ErAu (Cmcm) by DFT-PBEsol → density 12.99 g/cm³, average nearest-neighbor distance 2.958 angstrom, lattice parameter a 3.737 angstrom, unit-cell edge length b 10.78 angstrom, c-axis length 4.622 angstrom, average distance from Er to its 7 nearest neighbors 3.030 angstrom [experiment: a = 3.65, b = 10.81, c = 4.58 Å (on the paper's own axes)]
rhombohedral BiAuPCl (R3m) by vdW-DF-cx → density of electronic states g(E) within roughly 0.4 eV on either side of the Fermi level 0.504 states/eV per atom
tetragonal AlCdCuMn (P4mm) by SevenNet-l3i5 (machine-learned potential) → E_f -0.06 eV atom⁻¹
trigonal Hg₄CdZnS₂Te₄ (P3m1), 1 + 1 superlattice by DFT (LDA) → volume per atom 29.4 A^3/atom
orthorhombic PbSiCSn (Pmn2₁) by DFT-PBEsol → density of electronic states g(E) within roughly 0.4 eV on either side of the Fermi level 0.353 states/eV per atom
MoGeSi (I4mm) by DFT (LDA) → E_f -0.39 eV atom⁻¹
hexagonal MgAgY (P6₃/mmc) by PET-MAD-S 1.6 (machine-learned potential) → E_f -0.21 eV atom⁻¹
Mg2ZnCdTe4 (P-4m2), 3 + 3 superlattice by DFT-PBEsol → E_f -0.59 eV atom⁻¹
ScGaS3, sheet by DFT-HSE06 → calculated smallest direct gap 2.066 eV
Bi₂Se₂Te, isolated sheet, two layers, turned 180°, Se over Se by PBE+D3(BJ) → calculated band gap 0.92 eV
orthorhombic TaZrSi₂ (Pmn2₁) by AM05 → calculated band gap 0.00 eV
trigonal Cu₂NiIr (P3m1) by PET-OMat-S (machine-learned potential) → E_f 0.07 eV atom⁻¹
BaLaAl4 (P6/mmm) by PET-OMAD-S (machine-learned potential) → elastic stiffness coefficient c44 28.69 GPa, frequency of the highest optical mode at Γ in the computed cell 321.8 cm-1
tetragonal CuCo (P4/nmm), 2 + 2 superlattice by EAM (force field) → Hill-averaged shear modulus GH 57.01 GPa, E_VRH 150.0 GPa, Poisson's ratio νH in the Hill approximation 0.316, longitudinal sound speed in the polycrystalline material 4.897 km s⁻¹, polycrystalline transverse sound velocity 2.541 km s⁻¹, ΘD (elastic) 374.9 K
orthorhombic HfPbN₂ (Ima2) by DFT-r2SCAN → calculated band gap 2.52 eV
CoPdNi2Ge2Si2 (Pm), 1 + 1 superlattice by PET-OMat-S (machine-learned potential) → E_f -0.39 eV atom⁻¹
LaThAg4 (P6/mmm), 1 + 1 superlattice by DFT-PBEsol → calculated band gap 0.00 eV
tetragonal MnCuKS₂ (I4̄m2) by DFT-PBEsol → E_f -0.70 eV atom⁻¹
Fe4Co (I4/m) by revTPSS (remark: doubtful: it includes the strain energy of another functional's geometry) → E_f -0.04 eV atom⁻¹
InSe, isolated sheet by PBE+D4 → ionisation energy 5.99 eV
Ge₂SbBiSe₅, isolated sheet, two layers, turned 180°, Se over Sb by rev-vdW-DF2 (remark: doubtful) → ionisation energy 5.27 eV
Al2AsP (R3m), 1 + 1 superlattice by DFT-PBEsol → electron effective mass m* 0.31 m_0
tetragonal Sn₂Cu₂AuAg (I4mm), 1 + 1 superlattice by MACE-MPA-0 (machine-learned potential) → Hill-averaged shear modulus GH 17.43 GPa, E_VRH 48.36 GPa, frequency of the highest optical mode at Γ in the computed cell 159.2 cm-1, Poisson's ratio νH in the Hill approximation 0.387, longitudinal sound speed in the polycrystalline material 3.106 km s⁻¹, polycrystalline transverse sound velocity 1.332 km s⁻¹
WS2, sheet, two layers, turned 180°, S over S by SCAN → CBM depth below vacuum 3.95 eV